CdPbTe₂ (space group P3m1), external pressure of 2 GPa
functional: DFT-PBE
remark: doubtful
hole effective mass m_h* harmonically averaged over directions: 0.454 m₀

In2GaAlN4 (space group Pm), +2% uniaxial strain along [010], other dimensions held
functional: DFT-r2SCAN
hole effective mass m_h* harmonically averaged over directions: 0.370 m₀
elastic strain energy: 4.063 meV per atom
uniaxial stress (tension positive): 5.111 GPa

Cu₂AuI₃ (space group P3m1)
functional: DFT-PBEsol
hole effective mass m_h* harmonically averaged over directions: 0.301 m₀

monoclinic ZrO2 (space group P21/c)
functional: BLYP
remark: doubtful
hole effective mass m_h* harmonically averaged over directions: 2.721 m₀

AlGaO₃ (space group Cm)
functional: LAK
hole effective mass m_h* harmonically averaged over directions: 3.617 m₀

SrBiSbO6 (space group P312), at 5 GPa
functional: PBE+D3
remark: doubtful
hole effective mass m_h* harmonically averaged over directions: 3.414 m₀

NbTaO₅ (space group Pm)
functional: DFT-PBEsol
remark: doubtful
hole effective mass m_h* harmonically averaged over directions: 2.190 m₀

strontium titanium oxide (space group P6₃/mmc), +3.6% biaxial (0001) strain at constant perpendicular cell length
functional: DFT-PBE
hole effective mass m_h* harmonically averaged over directions: 1.623 m₀
elastic strain energy: 31.27 meV per atom
average in-plane stress (σ_xx + σ_yy)/2 (tensile > 0): 10.51 GPa

SnSi4C5 (space group R3m), +1.5% shear strain between [1-100] and [0001]
functional: DFT-PBE
hole effective mass m_h* harmonically averaged over directions: 0.611 m₀
elastic strain energy: 1.014 meV per atom
shear component of the stress tensor: 1.864 GPa

monoclinic rubidium molybdate, uniaxially strained by +2% along [100]
functional: DFT-PBE
hole effective mass m_h* harmonically averaged over directions: 4.276 m₀
elastic strain energy: 0.708 meV per atom
uniaxial stress (tension positive): 0.567 GPa

lithium niobite (space group P6₃/mmc)
functional: optB88-vdW
hole effective mass m_h* harmonically averaged over directions: 0.659 m₀

Cs2HfS3 (space group P21/m), -0.75% uniaxial strain along [001]
functional: DFT-PBEsol
remark: doubtful
hole effective mass m_h* harmonically averaged over directions: 0.805 m₀

AlGa₅P₆ (space group P3m1)
functional: DFT (LDA)
hole effective mass m_h* harmonically averaged over directions: 0.248 m₀

Ga2AlSbAs2 (space group Imm2)
functional: DFT-r2SCAN
hole effective mass m_h* harmonically averaged over directions: 0.136 m₀

CsCNS (space group Pnma), +1% biaxial strain in the (001) plane
functional: PBE+D3(BJ)
hole effective mass m_h* harmonically averaged over directions: 4.816 m₀

Zn2SnO4 (space group Pbam), -0.5% biaxial strain in the (001) plane
functional: DFT-PBEsol
remark: doubtful
hole effective mass m_h* harmonically averaged over directions: 4.375 m₀

Zn₆Cd₂S₅Se₃ (space group P3m1)
functional: DFT-PBE
hole effective mass m_h* harmonically averaged over directions: 0.397 m₀

AlIn4GaTe3Se3, sheet, +1.5% biaxial strain in its plane
functional: DFT-PBEsol
remark: doubtful
hole effective mass m_h* harmonically averaged over directions: 2.684 m₀

ordered GaSe₀.₅S₀.₅, 2D slab
functional: DFT-PBE
hole effective mass m_h* harmonically averaged over directions: 2.904 m₀

wurtzite ZnS (space group P63mc), -1.2% uniaxial strain along [11-20]
functional: DFT-PBEsol
hole effective mass m_h* harmonically averaged over directions: 0.427 m₀
elastic strain energy: 0.884 meV per atom
uniaxial stress (tension positive): -1.140 GPa
experiment: unstrained ZnS (P63mc): hole mass = 0.49 m_e (in the basal plane, top)

ordered Ge₀.₂₅Si₀.₇₅ (space group Cm), uniaxially strained by +0.5% along [100]
functional: GFN1-xTB (tight binding)
hole effective mass m_h* harmonically averaged over directions: 0.256 m₀
elastic strain energy: 0.206 meV per atom
uniaxial stress (tension positive): 0.577 GPa

ZrHfN₂O (space group Cm), +3% biaxial strain parallel to (010)
functional: DFT-PBEsol
hole effective mass m_h* harmonically averaged over directions: 0.994 m₀
elastic strain energy: 28.12 meV per atom
average in-plane stress (σ_xx + σ_yy)/2 (tensile > 0): 12.62 GPa

Ti₃Ba₄O₁₀ (space group Cmce), +2.4% strain along [010], no Poisson relaxation
functional: DFT-PBEsol
remark: doubtful
hole effective mass m_h* harmonically averaged over directions: 1.621 m₀

open-framework Si (Si24) (space group Cmcm), -1.2% uniaxial strain along [010]
functional: DFT-PBEsol
hole effective mass m_h* harmonically averaged over directions: 0.291 m₀
experiment: unstrained Si (Fd-3m): hole mass = 0.49 m_e (300 K)